DFT results

orthorhombic molybdenum hemicarbide(110) surface, 11.1 Å thick layer
functional: SevenNet-l3i5 (machine-learned potential)
surface energy: 3.36 J/m2

Sc2VRh5B2 in P4/mbm, No. 127
functional: r2SCAN+rVV10
density of states within about 0.4 eV of the Fermi level: 0.390 states/eV per atom
spin polarisation near the Fermi level: 39.02 %
largest spin moment on one atom: 1.323 μB

Ca6CuPd2Au3 in Cmmm, No. 65
functional: SCAN
remark: doubtful: it includes the strain energy of another functional's geometry
formation energy: -0.72 eV/atom

Ti4AlGeN2(11-20) surface in P-6m2, No. 187, 4.5 Å thick layer
functional: HISS
density of states within about 0.2 eV of the Fermi level: 0.396 states/eV per atom

Ga5SbAs2Se3 in Pmm2, No. 25
functional: GGA-PBEsol
transverse speed of sound in a polycrystal: 2.147 km/s
elastic Debye temperature: 243.8 K

KAlSeS in C2, No. 5
functional: PET-OMat-S (machine-learned potential)
transverse speed of sound in a polycrystal: 1.746 km/s
elastic Debye temperature: 186.7 K

BaAgNiF6 in C2, No. 5
functional: MS0
largest spin moment on one atom: 1.391 μB

HfFe4Pt in F-43m, No. 216, substitutional Ti impurity at the Hf site, site fraction 1/4
functional: PBEsol+DMFT
largest lasting moment of a d shell in the paramagnet: 1.424 μB
largest instantaneous moment of a d shell: 2.175 μB

ilmenite-type magnesium metagermanate, substitutional Si impurity at the Mg site, site fraction 1/8
functional: HSE
computed widest gap near the Fermi level: 3.598 eV
computed gap between filled and empty levels: 2.275 eV
lab value: undoped MgGeO3 (Pbca): optical gap 5.68 eV (polycrystal, 295 K, diffuse reflectance)

Ba2Pt3Ga in Pmm2, neutral Pt vacancy (next to 3 Pt), 24-atom cell, from the pure elements
functional: r²SCAN
formation energy: 0.96 eV

In7GaAl2P8Sb2 in Pm
functional: GGA-PBEsol
formation energy: -0.19 eV/atom

Ti2Ge in P31m, No. 157, substitutional Si impurity at the Ge site (site 1 of 2), site fraction 1/9
functional: HSE
substitution energy: -0.35 eV

BaIrRhCu(11-20) surface in R3m, No. 160, 8.7 Å thick layer
functional: GGA-PBEsol
density of states within about 0.2 eV of the Fermi level: 1.058 states/eV per atom
largest spin moment on one atom: 0.000 μB

HfNbTi3C5 in R3m, No. 160, substitutional Ta impurity at the Ti site (site 3 of 3), site fraction 1/12
functional: HSE
substitution energy: 0.26 eV

SC16 gallium monoarsenide in Pa-3, No. 205, substitutional N impurity at the As site, site fraction 1/16
functional: revTPSS
remark: doubtful: it includes the strain energy of another functional's geometry
substitution energy: 0.90 eV

Na2Nb2Se3Te in Cm, No. 8
functional: GGA-PBEsol
hole mass (harmonic mean over directions): 0.765 m_e

P2S7 in P-1, No. 2, neutral P monovacancy (site 1 of 2), supercell of 36 atoms, under phosphorus-rich conditions
functional: r2SCAN+D3(BJ)
formation energy: 2.06 eV

distrontium copper trioxide in Immm, No. 71, substitutional P impurity at the O site (next to 2 Cu), site fraction 1/15
functional: BLYP
density of states within about 0.4 eV of the Fermi level: 0.209 states/eV per atom

Sn7Ge2Si5 in Imm2, Bi substituting for Sn (site 6 of 7), 1 in 14
functional: r2SCAN+SOC
remark: doubtful: it includes the strain energy of another functional's geometry
substitution energy: 0.99 eV

In3Au3PdSn2 in P3m1, No. 156, neutral In monovacancy (6-fold site), 36-atom supercell, referenced to the pure elements
functional: MACE-MPA-0 (machine-learned potential)
formation energy: 0.92 eV

GeBi2Te4 in R-3m, Re substituting for Bi, 1 in 8
functional: r2SCAN+rVV10
lattice constant a: 4.325 Å
lattice constant c: 41.24 Å
mean distance from the doped site to its 6 nearest neighbours: 2.758 Å
change in volume per atom: -2.191 %

HfZrTi2N4 in P4mm, (110) surface, 8.8 Å film
functional: GGA-PBEsol
computed band gap: 0.00 eV

Ca2MnAlO5 in Cm, No. 8, substitutional Sn impurity at the Al site, site fraction 1/4
functional: HISS
net spin moment of the cell: 17 μB
largest spin moment on one atom: 3.800 μB

TaWS3Se, neutral W monovacancy in a sheet, 36-atom supercell
functional: GGA-PBEsol
remark: doubtful
work function: 5.53 eV